Q: What does r2SCANh give for In2MoO6 in P42/mnm (remark: without LO-TO splitting)?
A: The highest-frequency Γ mode without LO–TO splitting is 833 1/cm.

Q: What does PBE0 give for YVO₄ in I4₁/amd, No. 141 (remark: without LO-TO splitting)?
A: The highest-frequency Γ mode without LO–TO splitting is 940 1/cm.
When it is measured, the highest zone-centre phonon is 891 cm⁻¹ (powder, FT-Raman).

Task: estimate the DFT-r2SCAN result for GdAgTe₂ in P-42₁m, No. 113 (remark: without LO-TO splitting).
Answer: highest-frequency Γ mode without LO–TO splitting 148 1/cm

Q: What does DFT-HSE06 give for Mg₂GeO₄ in Fd-3m, No. 227 (remark: without LO-TO splitting)?
A: The highest-frequency Γ mode without LO–TO splitting is 783 1/cm.
As measured, it has a highest zone-centre phonon of 777 cm⁻¹ (powder, Raman).